Calculated properties

wolframite-type GaTaO4 in P2/c, +1% biaxial strain in the (001) plane by HSE06 => a-axis lattice constant 4.642 Å, cell parameter along the b axis 5.628 Å, unit-cell edge length c 4.924 Å, theoretical density 8.124 g/cm³, mean nearest-neighbour (NN) spacing 1.933 Å, minimum first-shell coordination distance d_min of Ga 1.963 Å; vs experiment: GaTaO4 (P2/c): a = 4.592, b = 5.569, c = 4.965 Å (powder, Rietveld refinement, on the paper's own axes)
Nb₂La₂BaO₉ in I4/mmm by HSE06 => a-axis lattice constant 3.970 Å, unit-cell edge length c 25.10 Å, theoretical density 6.253 g/cm³, mean nearest-neighbour (NN) spacing 2.116 Å
MoAg7 in I4/mmm by PBEsol (remark: not the ground state) => a-axis lattice constant 5.745 Å
ordered Mg₀.₅Cd₀.₅Te₀.₅Se₀.₅ in P4/mmm by r2SCAN => a-axis lattice constant 4.127 Å, unit-cell edge length c 5.797 Å, theoretical density 5.774 g/cm³, mean nearest-neighbour (NN) spacing 2.899 Å
Zr₃PbBa₂O₉ in C2, +1.2% biaxial strain in the (100) plane by r2SCAN => a-axis lattice constant 10.18 Å, cell parameter along the b axis 6.038 Å, unit-cell edge length c 7.351 Å, theoretical density 6.609 g/cm³, mean nearest-neighbour (NN) spacing 2.199 Å, minimum first-shell coordination distance d_min of Zr 2.051 Å
calcium squarate in I4₁/amd by HSE06 => a-axis lattice constant 6.936 Å, unit-cell edge length c 10.24 Å, theoretical density 2.050 g/cm³, mean nearest-neighbour (NN) spacing 1.367 Å, minimum first-shell coordination distance d_min of C 1.203 Å, maximum first-shell bond length around carbon 1.254 Å; vs experiment: a = 6.878, c = 10.201 Å (SrADC type, tetragonal, 300 K, X-ray diffraction)
Li2SnGeS4 in Cm by PBEsol => a-axis lattice constant 7.787 Å, cell parameter along the b axis 9.155 Å, unit-cell edge length c 5.888 Å, theoretical density 3.397 g/cm³, mean nearest-neighbour (NN) spacing 2.335 Å, interaxial angle β in the conventional cell 129.0 degrees
ordered Hf₀.₅Zr₀.₅N in C2/m, +1% biaxial strain in the (001) plane by r2SCAN => a-axis lattice constant 14.16 Å, cell parameter along the b axis 3.245 Å, unit-cell edge length c 6.412 Å, theoretical density 10.36 g/cm³, mean nearest-neighbour (NN) spacing 2.253 Å, minimum first-shell coordination distance d_min of N 2.225 Å